First-principles data

r2SCAN+SOC predicts that AuInSTe in Cc (remark: doubtful) has an electron effective mass m* of 0.38 m0.

MACE-MPA-0 (machine-learned potential) gives γ-CuTi-type TiAg ([110] axis strained by +2.4%, remaining dimensions unchanged) a lowest zone-center optical phonon frequency (negative if imaginary) of 77.49 cm-1.

r2SCAN+rVV10 gives Ba2MnZn2As2O2 in I4/mmm ((001) in-plane biaxial strain of +1%) a cell volume per atom of 19.2 Å³ per atom.

LDA predicts that KBrF2 in P63/mmc (remark: doubtful: it includes the strain energy of another functional's geometry) has a formation energy of -2.02 eV atom⁻¹.

vdW-DF gives AuO in P42/mmc a cell volume per atom of 16.4 Å³ per atom.

vdW-DF3-opt2 predicts that Hf2SnS3Se3 in R3 (remark: doubtful: the gap is so narrow that the bands may be inverted) has an electron effective mass m* of 0.57 m0.

HSE06 gives ZnRhCuSi in F-43m a lowest zone-center optical phonon frequency (negative if imaginary) of 133.2 cm-1.

In experiments on PdSn (Pnma), the volume is 18.74 Å³/atom (diffraction). rVV10 gives PdSn in P63/mmc a cell volume per atom of 21.3 Å³ per atom.

PBEsol predicts that LuAsTe in P4/nmm (remark: without LO-TO splitting) has a top zone-centre optical mode of 168 cm-1.

optB86b-vdW gives ordered InP0.5As0.5 in R3m ((0001) in-plane biaxial strain of +2%) (remark: doubtful: the gap is so narrow that the bands may be crossed or inverted) a calculated smallest valence-to-conduction band gap at the same k-point of 0.064 eV.

r2SCAN predicts that InAl2N3 in P-3m1 has a cell volume per atom of 9.7 Å³ per atom.

PBEsol predicts that LaRh2PtB in P4/mmm (remark: without LO-TO splitting) has a top zone-centre optical mode of 552 cm-1.

PET-OMat-S (machine-learned potential) predicts that SrCa2Si in P4/mmm has an isotropic shear modulus μ (Hill approximation) of 11.55 GPa, an isotropic Young's modulus in the Voigt–Reuss–Hill (VRH) scheme of 29.63 GPa, an elastic stiffness coefficient c11 of 42.29 GPa, an elastic stiffness coefficient c12 of 20.94 GPa, an elastic stiffness coefficient c13 of 15.22 GPa and an elastic stiffness coefficient c33 of 26.02 GPa.

HSE06 predicts that Ag2B2TeS2Se in C2 has a formation energy of -0.17 eV atom⁻¹.

rVV10 predicts that ZrSn3S4Se4 in P3m1 has a calculated band gap Eg of 0.31 eV.

rVV10 predicts that Ca2GaAl in R3m (on the lattice of Ba2GaAl) has a density of states within about 0.2 eV of the Fermi energy of 0.491 states/eV per atom and an average vF of 3.642 10⁵ m/s.

r2SCAN+D3(BJ)-ATM predicts that K2PtTe2 in Cmc21 has a formation energy of -0.95 eV atom⁻¹.

rVV10 predicts that HfZrSSe3 in P1 has a cell volume per atom of 25.2 Å³ per atom.

PBEsol gives Ta2Si3C5 in P3m1 an elastic stiffness coefficient c33 of 400.6 GPa, an elastic stiffness coefficient c44 of 69.43 GPa, a polycrystalline Poisson's ratio ν (Hill average) of 0.282, a longitudinal wave velocity of the polycrystalline aggregate of 7.056 km/s, a transverse acoustic velocity vT in polycrystalline form of 3.889 km/s and a θD from the mean sound velocity of 566.8 K.

Experimentally, C5H3ClN2O2 (P1) at ambient pressure has a volume of 11.50 Å³/atom (100 K, diffraction). LDA predicts that C5H3ClN2O2 in P1 (external pressure of 6 GPa) has a cell volume per atom of 8.6 Å³ per atom.

SevenNet-l3i5 (machine-learned potential) gives Ti2RhPtAl2 in P-6m2 a formation energy of -0.87 eV atom⁻¹.

HSE06 gives RbVCl6 in F-43m a cell volume per atom of 32.0 Å³ per atom.

PBEsol predicts that WRu2Ni in I4/mmm has a lowest zone-center optical phonon frequency (negative if imaginary) of 133.7 cm-1.

HSE06 gives SrCuSbF in P4/nmm a K0 of 55 GPa.